Task: estimate the revPBE result for Ga₃Co in P4₂/mnm.
Answer: lattice constant a 6.301 Å and lattice constant c 6.533 Å
When Ga3Co (P42/mnm) is measured, a = 6.26, c = 6.48 Å (Ga3Co type, tP16).

Q: What does BLYP give for K2Zn(CN)4 in Fd-3m?
A: The lattice constant a is 12.832 Å.
In the lab, it shows a = 12.54 Å (spinel).

Q: What does vdW-DF3-opt2 give for monoclinic Sn₅Cu₆?
A: The lattice constant a is 11.047 Å, the lattice constant b is 7.321 Å, the lattice constant c is 9.891 Å and the cell angle β is 98.68 degrees.
Experiment gives Sn5Cu6 (C2/c) a = 11.022, b = 7.282, c = 9.827 Å (on the paper's own axes).

Q: What does r2SCAN+D4 give for SrGe2 in P-3m1?
A: The lattice constant a is 4.113 Å and the lattice constant c is 5.141 Å.
Experiment gives it a = 4.104, c = 5.165 Å (experimental value quoted from Evers et al.).

Q: What does HSEsol give for KSb in P21/c?
A: The lattice constant a is 7.165 Å, the lattice constant b is 6.897 Å, the lattice constant c is 13.336 Å and the cell angle β is 115.23 degrees.
As measured, it has a = 7.156, b = 6.917, c = 13.355 Å (diffraction, on the paper's own axes).

Q: What does PBE0 give for iron orthosilicate in Pnma?
A: The lattice constant a is 10.492 Å, the lattice constant b is 6.080 Å and the lattice constant c is 4.821 Å.
Experiment gives Fe2SiO4 (Pnma) a = 4.821, b = 10.479, c = 6.091 Å (olivine, 300 K, Pbnm setting, neutron powder diffraction, on the paper's own axes).

Q: What does BEEF-vdW give for Fe2VSn in Fm-3m?
A: The lattice constant a is 6.053 Å.
Measurements on it find a = 5.959 Å (diffraction).

Q: What does DFT-LDA give for CaSnSiO5 in C2/c?
A: The lattice constant a is 6.599 Å, the lattice constant b is 8.833 Å, the lattice constant c is 7.082 Å and the cell angle β is 113.29 degrees.
Experiment gives CaSnSiO5 (C2/c) a = 6.668 Å (X-ray diffraction, on the paper's own axes).

Task: estimate the HSE result for monoclinic potassium chlorate.
Answer: lattice constant a 4.691 Å, lattice constant b 5.671 Å, lattice constant c 7.255 Å and cell angle β 109.69 degrees
Experimentally, it has a = 4.657, b = 5.591, c = 7.099 Å (single crystal, single-crystal X-ray diffraction, on the paper's own axes).

Q: What does r²SCAN give for AgSbO3 in Fd-3m?
A: The lattice constant a is 10.271 Å.
As measured, AgSbO3 (Fd-3m) has a = 10.32 Å (pyrochlore type, X-ray powder diffraction).

Task: estimate the AM05 result for L12 Cu₃Pd in Pm3̄m.
Answer: lattice constant a 3.653 Å
Experiment gives Cu3Pd (Pm-3m) a = 3.7 Å (L1_2 (AuCu3 type), composition approximate).

Task: estimate the OFR2 result for alpha-phosphorus sesquisulfide.
Answer: lattice constant a 10.454 Å, lattice constant b 9.604 Å and lattice constant c 13.921 Å
When it is measured, a = 10.456, b = 9.548, c = 13.625 Å (diffraction, on the paper's own axes).

Q: What does GGA-PBE give for spinel CdYb₂S₄?
A: The lattice constant a is 11.201 Å.
As measured, it has a = 11.055 Å (spinel).

Q: What does rev-vdW-DF2 give for tantalum tetrachloride in C2/m?
A: The lattice constant a is 11.779 Å, the lattice constant b is 6.771 Å, the lattice constant c is 8.207 Å and the cell angle β is 131.75 degrees.
As measured, it has a = 11.898, b = 6.775, c = 8.145 Å (diffraction cell quoted from ICSD 402406, on the paper's own axes).

Task: estimate the r2SCAN0 result for D03 Fe3Ga in Fm-3m.
Answer: lattice constant a 5.895 Å
Experiment gives Fe3Ga (Fm-3m) a = 5.812 Å.

Task: estimate the revPBE+D3 result for potassium tetrasilicate in P6₃/m.
Answer: lattice constant a 6.634 Å and lattice constant c 9.596 Å
Measurements on K2Si4O9 (P63/m) find a = 6.612, c = 9.51 Å (diffraction).

Q: What does HSE06+D3 give for diiron arsenide in P4/nmm?
A: The lattice constant a is 3.668 Å and the lattice constant c is 6.091 Å.
In the lab, it shows a = 3.63, c = 5.97 Å (Cu2Sb type).

Q: What does revPBE+D3 give for wurtzite ZnO in P63mc?
A: The lattice constant a is 3.256 Å and the lattice constant c is 5.262 Å.
When ZnO (P63mc) is measured, a = 3.24, c = 5.19 Å.

Task: estimate the BEEF-vdW result for spinel ZnCr2S4 in Fd-3m.
Answer: lattice constant a 10.098 Å
Experiment gives it a = 9.94 Å (H1_1 (spinel type), diffraction).

Q: What does HSEsol give for Laves phase Bi₂Cs in Fd3̄m?
A: The lattice constant a is 9.617 Å.
In experiments on it, a = 9.746 Å (C15).

Q: What does GGA-PBE give for hcp hafnium in P6₃/mmc?
A: The lattice constant a is 3.204 Å and the lattice constant c is 5.069 Å.
Experimentally, it has a = 3.2, c = 5.06 Å (hcp, 293 K).

Q: What does rVV10 give for half-Heusler TiPtSn in F-43m?
A: The lattice constant a is 6.278 Å.
In experiments on it, a = 6.16 Å (diffraction).

Task: estimate the RPBE result for potassium blue bronze (Mo₁₀K₃O₃₀).
Answer: lattice constant a 20.208 Å, lattice constant b 7.597 Å, lattice constant c 10.716 Å and cell angle β 122.37 degrees

Q: What does LAK give for Ruddlesden-Popper ZrBa₂S₄?
A: The lattice constant a is 5.022 Å and the lattice constant c is 15.969 Å.
As measured, it has a = 4.854, c = 15.911 Å (single crystal, 100 K, single-crystal X-ray diffraction).

Q: What does GGA-PBE give for kosmochlor (CrNaSi₂O₆)?
A: The lattice constant a is 9.717 Å, the lattice constant b is 8.791 Å, the lattice constant c is 5.330 Å and the cell angle β is 107.72 degrees.
As measured, it has a = 9.567, b = 8.695, c = 5.263 Å (10 K, neutron powder diffraction, on the paper's own axes).

Q: What does r2SCANh give for rock-salt sodium bromide in Fm3̄m?
A: The lattice constant a is 5.950 Å.
As measured, it has a = 5.97 Å (rock-salt, 298 K).

Task: estimate the r2SCAN+D3 result for h-terbium indate.
Answer: lattice constant a 6.294 Å and lattice constant c 12.253 Å
Experiment gives it a = 6.319, c = 12.295 Å (hexagonal YMnO3 type).

Q: What does r2SCAN+D4 give for CdYCsSe₃ in Cmcm?
A: The lattice constant a is 4.260 Å, the lattice constant b is 15.969 Å and the lattice constant c is 11.125 Å.
In the lab, it shows a = 4.239, b = 15.819, c = 11.064 Å (153 K, diffraction, on the paper's own axes).

Q: What does DFT-LDA give for B2 RuHf in Pm3̄m?
A: The lattice constant a is 3.182 Å.
Measurements on RuHf (Pm-3m) find a = 3.233 Å (diffraction).

Task: estimate the r²SCAN result for Heusler SnNbNi₂.
Answer: lattice constant a 6.149 Å
In the lab, it shows a = 6.179 Å (experimental value quoted from Wernick 1983).

Task: estimate the r2SCAN+D3 result for cobalt(II) fluoride in P4₂/mnm (remark: D3 may have made this false).
Answer: lattice constant a 4.650 Å and lattice constant c 3.181 Å
As measured, it has a = 4.7, c = 3.18 Å (rutile).

Q: What does GGA-PBEsol give for paramelaconite (Cu₄O₃)?
A: The lattice constant a is 5.800 Å and the lattice constant c is 9.755 Å.
In experiments on it, a = 5.837, c = 9.932 Å (paramelaconite).